Within GFN1-xTB (tight binding), GeSi5N8 (I-4) is found to have an effective mass of electrons of 0.93 m_e.
Within r2SCAN, Hf2 O6 Pb1 Sr1 (P4/mmm, #123) (remark: doubtful) is found to have a formation enthalpy of -3.27 eV per atom.
Within PET-OMAD-S (machine-learned potential), Au2 Ga2 Se3 Te1 (P3m1, #156) (remark: doubtful: it includes the strain energy of another functional's geometry) is found to have a formation enthalpy of -0.06 eV per atom.
Within RPBE, rock-salt ScSb (Fm-3m) (remark: without LO-TO splitting) is found to have a top zone-centre optical mode of 198 cm⁻¹.
alpha-PbO2-type MgH2 (+2% biaxial strain in the (001) plane, other dimensions held) was studied in PBE (remark: doubtful), where its effective mass of electrons equals 0.52 m_e.
Within PBE, Ge1 Si1 Ti1 V1 (Pmm2, #25) (+2.4% biaxial strain in the (001) plane) is found to have an a of 3.316 Å, a lattice constant b of 8.060 Å, a lattice constant c of 4.530 Å, a D_calc of 5.473 g/cc, an average distance from each atom to its closest neighbor of 2.625 Å and a smallest first-neighbour distance of germanium of 2.615 Å.
Within PBEsol, a sheet of PbSeO3 is found to have an IP of 5.98 eV.
Within MS2, anti-CdI2-type Ta2C (-1% biaxial strain in the (0001) plane) is found to have an atomic volume of 13.4 Å3/atom. In the lab, unstrained Ta2C (P-3m1) shows a volume of 13.77 Å³/atom (293 K, diffraction).
Bi1 Ca1 Mn2 Sb1 (P3m1, #156) (+0.8% uniaxial strain along [11-20]) was studied in PBEsol, where its maximum spin magnetic moment on a single atom equals 3.786 μ_B.
Within PBEsol, Ge1 Si1 V1 Zr1 (Pmm2, #25) (at 5 GPa) is found to have a maximum first-shell Ge–neighbour separation r_max of 3.055 Å and a dilatation ΔV/V of -3.256 %.
AgGaSSe (P-6m2) was studied in r2SCAN+D4, where its DOS within ~0.2 eV of EF equals 0.383 states/eV per atom.
Within r2SCAN, ordered TiS1.25Se0.75 (P3m1, #156) (P3m1 order with 25% unlike pairs) (remark: doubtful: it includes the strain energy of another functional's geometry) is found to have a formation enthalpy of -1.25 eV per atom.